[PET-OMat-S (machine-learned potential)] HgZnS2 [P3m1] (remark: without LO-TO splitting): top optical phonon = 308 cm⁻¹
[GGA-PBEsol] B1 Ga1 N2 [#156], (11-20) face, thickness t = 5.7 Å: electron affinity = 3.28 eV
[GGA-PBEsol] Ge1 Si7 [#160], neutral vacant silicon site (site 3 of 7), 32-atom host supercell, Si-rich regime: defect formation energy = 2.42 eV
[GGA-PBEsol] β-cuprous chloride: volume = 18.7 Å³ per atom [expt.: volume 21.25 Å³/atom (diffraction)]
[GGA-PBEsol] Mo1 S1 Se1 [#187], neutral selenium-on-sulfur antisite, 24 atoms/cell: computed widest gap near the Fermi level = 0.657 eV, computed gap between filled and empty levels = 0.657 eV [expt.: Mo1 S1 Se1 (P3m1): band gap 1.96 eV (film, 1 layer, 13 K, scanning tunnelling spectroscopy)]
[PET-MAD-S 1.6 (machine-learned potential)] S3 Se1 Ti1 Zr1 [#156], phosphorus incorporated on the sulfur sublattice (site 2 of 3), substituted fraction x = 1/12 (remark: doubtful: it includes the strain energy of another functional's geometry): substitution energy = 2.47 eV
[PBE+D3] Cl1 Ga1 Te1 [#58], 2D form, 2 layers thick: computed band gap = 2.28 eV
[MACE-MPA-0+D3(BJ) (machine-learned potential)] In1 N3 Sc1 Y1 [#44], (010) face, thickness t = 9.4 Å: surface energy = 1.42 J/m²
[r²SCAN] In1 O7 Sc1 Si2 [#5], neutral native silicon interstitial, 33 atoms/cell: computed widest gap near the Fermi level = 2.371 eV, computed gap between filled and empty levels = 2.371 eV
[GGA-PBEsol] CaCu5-type lanthanum pentanickel: net moment = 0.22 μB per atom
[HSE] Bi1 O6 Sc2 Ti1 [#146]: largest spin moment on one atom = 0.515 μB
[GGA-PBE] BaPbNb2O6 [P4/mmm], neutral Nb interstitial, 30-atom cell: density of states within about 0.4 eV of the Fermi level = 0.325 states/eV per atom
[MACE-MPA-0 (machine-learned potential)] titania(B), (110) face, thickness t = 3.6 Å: surface energy = 0.48 J/m² [expt.: TiO2 (rutile, P42/mnm): mean surface energy 2.2 J/m² (calorimetry)]
[revPBE] L12 Fe3Ni [Pm-3m], (111) surface, 6.1 Å film: density of states within about 0.2 eV of the Fermi level = 1.088 states/eV per atom, spin polarisation near the Fermi level = -59.87 %, largest spin moment on one atom = 2.667 μB
[GGA-PBE] Nb3 O2 S2 [#6]: energy of formation = -1.51 eV per atom
[r2SCAN+D3(BJ)] Mo1 S5 Se1 W2 [#8], 2D form, 1-layer-thick film: computed smallest direct gap = 1.841 eV